Calculated properties

Experiment gives LiNbO3 (R3c) a smallest direct gap of 4.3 eV (single crystal, 298 K, direct transition). At the HSE06@PBE level, ilmenite-type lithium niobate [No. 148] shows a calculated smallest direct gap of 5.868 eV.

According to HSE06@PBE, a two-dimensional crystal of BiSbSeTe2 [No. 160] (1 layer) has a calculated smallest direct gap of 1.444 eV.

At the hybrid DFT (HSE06) level, Mo2SeTe3 [Pmn21] shows a calculated smallest direct gap of 1.298 eV.

Experiment gives bulk LiI (Fm-3m) a band gap of 6.4 eV. At the DFT (r2SCAN) level, the (110) face of NaCl-type lithium iodide (6.4 Å film) shows a calculated smallest direct gap of 3.869 eV.

When bulk WS2 (P63/mmc) is measured, the smallest direct gap is 1.98 eV (300 K, A exciton transition energy, exciton binding not added). At the BLYP level, a two-dimensional crystal of 2H-tungsten disulfide [No. 194] (3 layers) shows a calculated smallest direct gap of 1.846 eV.

According to HSE06@PBE, the (010) face of ordered In0.5Ga0.5P0.5As0.5 [No. 8] (6.1 Å film) has a calculated smallest direct gap of 1.285 eV.

According to DFT (LDA), the (11-20) face of ordered Si0.5Ge0.25Sn0.25 [No. 156] (6.1 Å film, hydrogen-capped) has a calculated smallest direct gap of 2.024 eV.

According to HSEsol, the (100) face of SnSi2Ge3 [No. 119] (6.1 Å film, hydrogen-capped) has a calculated smallest direct gap of 1.673 eV.

According to DFT (PBE), the (11-20) face of InBP2 [No. 160] (5.4 Å film) has a calculated smallest direct gap of 0.461 eV.

When Cu2O (Pn-3m) is measured, the band gap is 2.1 eV (298 K). According to GLLB-SC, cuprous oxide [No. 224] has a calculated smallest direct gap of 1.155 eV.

In experiments on bulk YNbO4 (monoclinic fergusonite, C2/c), the band gap is 4.55 eV (powder, UV-vis diffuse reflectance). According to HSE06@PBE, the (010) face of fergusonite yttrium niobate (10.9 Å film) has a calculated smallest direct gap of 5.489 eV.

According to HSE06@PBE, a (0001) film of Si3N4 (about 7 Å thick, with P for the outermost N) has a calculated smallest direct gap of 3.081 eV.